First-principles data

DFT-r2SCAN gives Bi3Pt3Li4 [#44] a volume of 19.4 Å³ per atom.

DFT-r2SCAN predicts that Cu2TaCs5P4 [#14] has a volume of 34.0 Å³ per atom.

In the lab, Ba3P4 (Fdd2) shows a volume of 29.74 Å³/atom (diffraction). r2SCAN+rVV10 predicts that Ba3P4 [#43] has a volume of 29.8 Å³ per atom.

DFT-HSE06 predicts that anti-Ruddlesden-Popper Bi2Ba4O has a volume of 37.4 Å³ per atom.

DFT-r2SCAN predicts that Ag2KP4 [#139] has a volume of 22.3 Å³ per atom.

DFT-r2SCAN gives PtPdNa2H6 [#225] a volume of 9.3 Å³ per atom.

Measurements on TaGaSr2O6 (I4/m) find a volume of 12.27 Å³/atom (298 K, diffraction). DFT-PBEsol predicts that TaGaSr2O6 [#87] has a volume of 12.2 Å³ per atom.

DFT-r2SCAN predicts that Zr3La2O9 [#2] has a volume of 13.4 Å³ per atom.